Computed values

crystal & symmetry & functional & cell volume per atom [Å³/atom] & experimental value \\
\hline
CsHgBr3 & P63/mmc & r2SCAN & 36 & CsHgBr3 (P32): volume 37.04 Å³/atom (296 K, diffraction) \\
orthorhombic K1 Lu1 O4 Rb1 Y1 & Pmma & r2SCAN & 16 & - \\
monoclinic H1 Lu3 O10 Ta2 & Pc & r2SCANh & 12 & - \\
tetragonal gadolinium palladium silicide (GdPd$_{2}$Si$_{2}$) & I4/mmm & PBE & 17 & - \\
tetragonal sodium thallium vanadium sulfide (NaTl$_{2}$VS$_{4}$) & I$\bar{4}$2m & r2SCAN & 26 & - \\
dolomite CaMg(CO$_{3}$)$_{2}$ & - & HSE06 & 11 & volume 10.67 Å³/atom (297 K, diffraction) \\
orthorhombic rubidium copper hafnium selenide (RbCuHfSe$_{3}$) & Cmcm & PBE & 26 & - \\
orthorhombic titanium telluride (TiTe$_{3}$) & Cmcm & rev-vdW-DF2 & 26 & - \\
monoclinic bismuth aluminum oxide (BiAlO$_{3}$) & Cm & vdW-DF3-opt2 & 12 & - \\
monoclinic lanthanum iron arsenide (La$_{8}$Fe$_{2}$As$_{9}$) & C2/m & r2SCAN & 27 & - \\
orthorhombic chromium fluoride (CrF$_{4}$) & Fdd2 & r2SCAN+rVV10 & 13 & CrF4 (C2/c): volume 12.42 Å³/atom (diffraction) \\
tetragonal rhodium manganese germanide (Rh$_{2}$MnGe) & I4/mmm & PBE & 14 & - \\
Bi4O5Se & P-1 & PBEsol & 18 & - \\
monoclinic barium manganese oxide (Ba$_{2}$Mn$_{3}$O$_{8}$) & C2/m & PBE & 14 & - \\
2H-BaNiO3 & P63/mmc & r2SCAN+rVV10 & 13 & volume 13.20 Å³/atom (diffraction) \\
rhombohedral lanthanum lutetium oxide (LaLuO$_{3}$) & R$\bar{3}$ & r2SCAN & 16 & - \\
thorutite (ThTi$_{2}$O$_{6}$) & - & PBE & 13 & volume 12.86 Å³/atom (diffraction) \\
TbSI & Cmcm & PBE & 41 & - \\
orthorhombic strontium iron oxide (Sr$_{3}$FeO$_{5}$) & Immm & r2SCAN+U & 14 & - \\
monoclinic F3 K1 O1 V1 & Cm & r2SCAN+rVV10 & 15 & - \\
tetragonal lithium yttrium indium oxide (Li$_{2}$YInO$_{4}$) & I$\bar{4}$m2 & r2SCAN & 12 & - \\
orthorhombic tungsten manganese boride (WMn$_{2}$B$_{4}$) & Immm & PBE & 9 & - \\
HgO & P3221 & r2SCAN+rVV10 & 16 & HgO (Imm2): volume 16.13 Å³/atom (diffraction) \\
CsCl-type CsBr & Pm$\bar{3}$m & rev-vdW-DF2 & 39 & - \\
RbIrTe2 & R-3m & PBE & 30 & - \\
trigonal lithium niobium nitride (LiNbN$_{2}$) & P3 & r2SCAN & 11 & - \\
monoclinic sodium silver oxide (NaAgO$_{2}$) & C2/m & r2SCAN+rVV10 & 13 & - \\
SrPbP2S6 & P21 & r2SCAN+rVV10 & 23 & - \\
behoite (Be(OH)$_{2}$) & - & r2SCAN & 7 & volume 7.36 Å³/atom (50 K, diffraction) \\
monoclinic Br1 Co1 I1 & Cc & r2SCAN+U+rVV10 & 32 & - \\
tetragonal hafnium tantalum silicide (HfTaSi) & P4/nmm & r2SCAN & 18 & - \\
tetragonal copper cadmium zirconium telluride (Cu$_{2}$CdZrTe$_{4}$) & P$\bar{4}$2m & r2SCAN & 30 & - \\